Calculated properties

ThPtSi in I41md was studied in r²SCAN, where its atomic volume equals 21.4 Å3/atom. monoclinic palladium aluminum phosphide Pd₄₈AlP₁₅ in Cm was studied in r²SCAN, where its atomic volume equals 14.7 Å3/atom. Within r²SCAN+rVV10, cubic Cs₂NaAsBr₆ in Fm3̄m is found to have an atomic volume of 33.1 Å3/atom. Within r²SCAN+rVV10, orthorhombic CdInPS in Pmn2₁ is found to have an atomic volume of 25.2 Å3/atom. Within r²SCANh, tetragonal PbMg₇Hg₄Zn₄S₁₆ in I4̄ is found to have an atomic volume of 23.2 Å3/atom. monoclinic SbAs₃Te₆ in Cm was studied in GGA-PBEsol, where its atomic volume equals 28.8 Å3/atom. Within r²SCAN, monoclinic terbium palladium selenide Tb₆PdSe₅ in C2/m is found to have an atomic volume of 24.2 Å3/atom. orthorhombic Hf₃CBi in Cmcm was studied in r²SCAN, where its atomic volume equals 18.8 Å3/atom. Within r²SCAN, orthorhombic holmium platinum telluride Ho₅Pt₂Te₂ in Cmce is found to have an atomic volume of 25.9 Å3/atom. Within r²SCAN, orthorhombic yttrium indium nitride Y₃InN in Cmcm is found to have an atomic volume of 22.9 Å3/atom. monoclinic bismuth indium sulfide Bi₃InS₆ in P2₁/m was studied in r²SCAN+rVV10, where its atomic volume equals 24.5 Å3/atom. triclinic MnIn₁₅Se₁₆S₈ in P1 was studied in r²SCAN+rVV10, where its atomic volume equals 32.4 Å3/atom. pyrite-type GeN₂ in Pa3̄ was studied in r²SCAN+rVV10, where its atomic volume equals 8.5 Å3/atom. PbTb2I2 in P-3m1 was studied in r²SCAN+rVV10, where its atomic volume equals 35.6 Å3/atom. tetragonal zirconium tin oxide ZrSnO₃ in I4/m was studied in r²SCAN, where its atomic volume equals 16.8 Å3/atom. Within r²SCAN, orthorhombic Ag₂CuPS₄ in Pmn2₁ is found to have an atomic volume of 19.9 Å3/atom. monoclinic intermetallic Ni₆Zn₅Al in C2/m was studied in r²SCAN, where its atomic volume equals 11.6 Å3/atom. Within HSE, NiV2O6 in P-1 is found to have an atomic volume of 11.0 Å3/atom. When it is measured, the volume is 10.88 Å³/atom (diffraction). monoclinic CuAlTeSe in Cc was studied in r²SCAN, where its atomic volume equals 24.3 Å3/atom. Within r²SCAN+rVV10, CuMg2GaTe4 in I-42m is found to have an atomic volume of 30.1 Å3/atom. triclinic Ag₄Cu₄Al₈OTe₁₅ in P1 was studied in HSEsol, where its atomic volume equals 27.9 Å3/atom. Within r²SCAN, cubic titanium tantalum nitride Ti₃TaN in Pm3̄m is found to have an atomic volume of 14.4 Å3/atom. triclinic Zn₁₆Ti₁₆O₄₇Te in P1 (spin-restricted) was studied in r²SCANh, where its atomic volume equals 10.5 Å3/atom. triclinic vanadium selenide VSe₅ in P1̄ was studied in r²SCAN+rVV10, where its atomic volume equals 24.6 Å3/atom. Within r²SCAN, orthorhombic zirconium nickel silicide ZrNiSi in Pnma is found to have an atomic volume of 14.8 Å3/atom. tetragonal rubidium uranate in I4/mmm was studied in r²SCAN, where its atomic volume equals 18.9 Å3/atom. orthorhombic intermetallic Y₂InAl₂ in Cmmm was studied in r²SCAN+rVV10, where its atomic volume equals 22.8 Å3/atom. tetragonal mercury indium aluminum telluride HgInAlTe₄ in I4̄ was studied in r²SCAN+rVV10, where its atomic volume equals 33.6 Å3/atom. Within r²SCAN, orthorhombic neodymium nickel germanide NdNiGe₃ in Cmmm is found to have an atomic volume of 18.7 Å3/atom. Within r²SCAN+rVV10, trigonal magnesium zinc phosphide MgZn₂P₂ in P3̄m1 is found to have an atomic volume of 17.1 Å3/atom. Within r²SCAN, orthorhombic scandium titanium germanide ScTiGe₄ in Amm2 is found to have an atomic volume of 17.2 Å3/atom. Within r²SCAN, hexagonal intermetallic KPt₅ in P6/mmm is found to have an atomic volume of 18.6 Å3/atom.